Simulation summary

Formula	Space group	Case	Theory	Remark	Result	lab value
Sc2FeAl4Sn2	I4/mmm	-	PBEsol	-	electronic DOS in a window of about ±0.2 eV centered on the Fermi energy 0.336 states/eV per atom; G_VRH 41.45 GPa; Hill-averaged Young's modulus 107.8 GPa; elastic tensor component C11 175.6 GPa; elastic tensor component C12 48.14 GPa; elastic tensor component C13 45.66 GPa	-
full-Heusler MnNi2Sb	-	under uniaxial strain of +2% in the [001] direction	LDA	-	net spin moment 0.94 Bohr magnetons per atom	unstrained MnNi2Sb (Fm-3m): saturation moment per atom = 0.805 μB (low-temperature magnetization)
Rh4CuAl5	P4/mmm, #123	-	PET-OMat-S (machine-learned potential)	-	atomic volume 13.5 Å^3/atom	-
C2Si5	R3m, #160	-	PBEsol	-	E_f 0.24 eV atom⁻¹	-
Hf3NbCN2	Imm2, #44	under uniaxial strain of -1% in the [001] direction	SOGGA11	-	electronic DOS in a window of about ±0.2 eV centered on the Fermi energy 0.436 states/eV per atom; strain energy 1.788 meV atom⁻¹; axial stress under uniaxial loading (tensile positive) -3.957 GPa	-
ScTiPd6	P4/mmm, #123	-	PET-OMat-S (machine-learned potential)	-	min. optical phonon freq. at Γ (imag. as negative) 100.0 cm-1	-
Mn2AgSnTe4	I-42m, #121	-	r2SCAN	-	mass density 5.263 g/cm^3; average nearest-neighbor distance 2.759 Å; cell parameter a 6.460 Å; c-axis length 12.81 Å; Te-site bond length averaged over the 4 nearest neighbours 2.792 Å	-
C4H5BrN2O	P-1, #2	pressure: 4 GPa	rVV10	-	min. optical phonon freq. at Γ (imag. as negative) 51.07 cm-1	-
Sr2Ni2SnSi3	Cm, #8	under uniaxial strain of +0.75% in the [100] direction	PBEsol	-	electronic DOS in a window of about ±0.4 eV centered on the Fermi energy 0.453 states/eV per atom; strain energy 0.326 meV atom⁻¹; axial stress under uniaxial loading (tensile positive) 0.694 GPa	-
Fe4PtPd	F-43m, #216	↑↑↓↓ spin order	r2SCAN	-	net spin moment 0.00 Bohr magnetons per atom	-
Ca5Se4Te	I4/m, #87	-	r2SCAN	doubtful	me* 0.39 mₑ	-
Au2InBi2	P63/mmc, #194	pressure: 6 GPa	PBEsol	-	atomic volume 24.1 Å^3/atom	-
Ti3Co2Ga3	P-62m, #189	-	r2SCAN	-	E_f -0.48 eV atom⁻¹	-
WN2	R-3m, #166	-	PBEsol	-	atomic volume 9.6 Å^3/atom	-
Hf2FeN	P63/mmc, #194	-	PBEsol	without LO-TO splitting	top zone-centre optical mode 524 cm-1	-
Ti4W5	P-3m1, #164	-	PET-OMAD-S (machine-learned potential)	-	elastic tensor component C44 28.02 GPa; ν (Hill average) 0.412; longitudinal wave velocity of the polycrystalline aggregate 4.203 km s⁻¹; aggregate shear-wave velocity VS 1.624 km s⁻¹; elastic-constant Debye temperature TD 219.5 K	-
Fe2WCSn	P4/mmm	-	PBEsol	-	atomic volume 12.6 Å^3/atom	-
Ga4Al3As7	R3, #146	pressure: 4 GPa	B3LYP	doubtful: the result may owe much to the strain of another method's geometry	calculated bandgap 2.65 eV	-
Sc2Ta2BC2	P1	on the lattice of Sc2Mo2BC2	r2SCAN	-	average nearest-neighbor distance 2.150 Å; Ta-site bond length averaged over the 4 nearest neighbours 2.122 Å	-
UMn2Ge2	I4/mmm, #139	-	HISS	-	calculated bandgap 0.00 eV	band gap = 0 eV (ThCr2Si2 type, a metal, no gap)
Hf3Si4C7	R3m, #160	-	SevenNet-0 (machine-learned potential)	-	elastic tensor component C44 32.42 GPa; ν (Hill average) 0.357; longitudinal wave velocity of the polycrystalline aggregate 6.299 km s⁻¹; aggregate shear-wave velocity VS 2.973 km s⁻¹; elastic-constant Debye temperature TD 427.8 K	-
Sn2PtS6	C2/m, #12	pressure: 6 GPa	r²SCAN+D3(BJ)	-	cell parameter a 14.50 Å; cell length b 3.566 Å; c-axis length 6.859 Å; mass density 5.924 g/cm^3; average nearest-neighbor distance 2.434 Å; Sn-site bond length averaged over the 6 nearest neighbours 2.526 Å	-
ScGaO3	C2/c	-	r2SCAN	-	E_f -2.99 eV atom⁻¹	-
HfZrTiSe6	Cm, #8	under uniaxial strain of +1% in the [100] direction	HSE06+D3	-	calculated smallest valence-to-conduction band gap at the same k-point 0.946 eV; strain energy 0.819 meV atom⁻¹; axial stress under uniaxial loading (tensile positive) 1.131 GPa	-
Pd3Al2Sn3	R-3m	on the lattice of Pd3In2Sn3	PBEsol	-	average nearest-neighbor distance 2.861 Å; Al-site bond length averaged over the 6 nearest neighbours 2.861 Å	-
Ni3Co4Pt3	P3m1, #156	-	PBEsol	-	atomic volume 12.2 Å^3/atom	-
MnRu3	Pmmn	+2.4% biaxial strain in the (001) plane, other dimensions held	r2SCAN	doubtful	average nearest-neighbor distance 2.638 Å; minimum first-shell distance around Mn 2.627 Å; longest Mn bond length in the first coordination shell 2.724 Å	-
K2ZrPoO6	Fm-3m, #225	-	PBEsol	-	atomic volume 13.9 Å^3/atom	-
ZrNi2Hg3	P6/mmm	-	HSE06	-	electronic DOS in a window of about ±0.2 eV centered on the Fermi energy 0.460 states/eV per atom	-
Ta2Zn2C	R-3m, #166	lattice fixed to that of Ta2Au2C	SevenNet-l3i5 (machine-learned potential)	-	elastic tensor component C44 14.62 GPa; ν (Hill average) 0.350; longitudinal wave velocity of the polycrystalline aggregate 3.403 km s⁻¹; aggregate shear-wave velocity VS 1.635 km s⁻¹; elastic-constant Debye temperature TD 218.1 K	-
ZrPd2Co	P4/mmm, #123	-	PBEsol	-	atomic volume 14.6 Å^3/atom	-
HfPtNi2Al4	R3m	-	HSE06	-	electronic DOS in a window of about ±0.2 eV centered on the Fermi energy 0.402 states/eV per atom	-